formula  symmetry  system  functional  result  experimental value
LuAgTa4O12  P-1  -  PBEsol  density 8.234 g/cm^3; nearest-neighbor distance averaged over all atoms 1.914 angstrom; lattice parameter along the a axis 5.330 angstrom; lattice parameter b 6.941 angstrom; unit-cell parameter c 7.595 angstrom; average nearest-neighbor distance at the 5-coordinate Ta site 1.969 angstrom  -
zincblende SrO  -  -  LDA  density 4.149 g/cm^3; nearest-neighbor distance averaged over all atoms 2.379 angstrom; lattice parameter along the a axis 5.494 angstrom; shortest Sr nearest-neighbor distance 2.379 angstrom  SrO (cubic, Fm-3m): density = 5.1 g/cm³ (298 K)
Li₂HfWO₆ (lithium hafnium tungsten oxide)  #83  -  PBEsol  density 6.836 g/cm^3; nearest-neighbor distance averaged over all atoms 2.014 angstrom; lattice parameter along the a axis 5.397 angstrom; unit-cell parameter c 3.938 angstrom; average nearest-neighbor distance at the 6-coordinate Hf site 2.049 angstrom  -
moissanite-6H (SiC)  -  initialized in the P63mc phase  PBE  density 3.175 g/cm^3; nearest-neighbor distance averaged over all atoms 1.894 angstrom; lattice parameter along the a axis 3.094 angstrom; unit-cell parameter c 15.18 angstrom; shortest Si nearest-neighbor distance 1.893 angstrom  density = 3210 kg/m³ (6H, 300 K), a = 3.081, c = 15.117 Å (6H, 297 K, Debye-Scherrer)
ordered NiIn₀.₅Al₀.₅  #123  -  PBE  density 7.691 g/cm^3; nearest-neighbor distance averaged over all atoms 2.629 angstrom; lattice parameter along the a axis 4.277 angstrom; unit-cell parameter c 3.059 angstrom; average nearest-neighbor distance at the 8-coordinate In site 2.629 angstrom  -
VMo₂N₃ (vanadium molybdenum nitride)  #187  -  PBEsol  density 8.424 g/cm^3; nearest-neighbor distance averaged over all atoms 2.111 angstrom; lattice parameter along the a axis 2.799 angstrom; unit-cell parameter c 16.56 angstrom; average nearest-neighbor distance at the 6-coordinate V site 2.065 angstrom  -
Ge₃TiO₈  #12  -  r2SCAN  density 5.655 g/cm^3; nearest-neighbor distance averaged over all atoms 1.892 angstrom; lattice parameter along the a axis 8.914 angstrom; lattice parameter b 5.815 angstrom; unit-cell parameter c 4.461 angstrom; conventional unit cell angle β 90.24 degrees  -
Mg₂SiO₄  #227  -  PBEsol  density 3.547 g/cm^3; nearest-neighbor distance averaged over all atoms 1.785 angstrom; lattice parameter along the a axis 8.077 angstrom; shortest Mg nearest-neighbor distance 2.064 angstrom  density = 3548 kg/m³ (ringwoodite (γ spinel), 290 K, high-pressure phase, value at zero pressure), a = 8.065 Å (γ, spinel type (ringwoodite), single crystal)
ordered Ge₀.₂Si₀.₈C  #156  -  PBE  density 3.755 g/cm^3; nearest-neighbor distance averaged over all atoms 1.904 angstrom; lattice parameter along the a axis 3.126 angstrom; unit-cell parameter c 12.80 angstrom; average nearest-neighbor distance at the 4-coordinate Ge site 1.957 angstrom  -
AlBP₂  #115  -  PBEsol  density 2.637 g/cm^3; nearest-neighbor distance averaged over all atoms 2.110 angstrom; lattice parameter along the a axis 3.469 angstrom; unit-cell parameter c 5.218 angstrom; average nearest-neighbor distance at the 4-coordinate Al site 2.313 angstrom  -
BaCu2O2  I41/amd  -  PBE  density 5.796 g/cm^3; nearest-neighbor distance averaged over all atoms 2.007 angstrom; lattice parameter along the a axis 5.806 angstrom; unit-cell parameter c 10.08 angstrom; average nearest-neighbor distance at the 6-coordinate Ba site 2.813 angstrom  a = 5.722, c = 10.064 Å (diffraction)
rhombohedral Sb  -  -  r2SCAN  density 6.422 g/cm^3; nearest-neighbor distance averaged over all atoms 2.928 angstrom; lattice parameter along the a axis 4.345 angstrom; unit-cell parameter c 11.55 angstrom; average nearest-neighbor distance at the 6-coordinate Sb site 3.180 angstrom  density = 6.69 g/cm³ (300 K), a = 4.31, c = 11.279 Å (arsenic structure, 299 K, X-ray diffraction)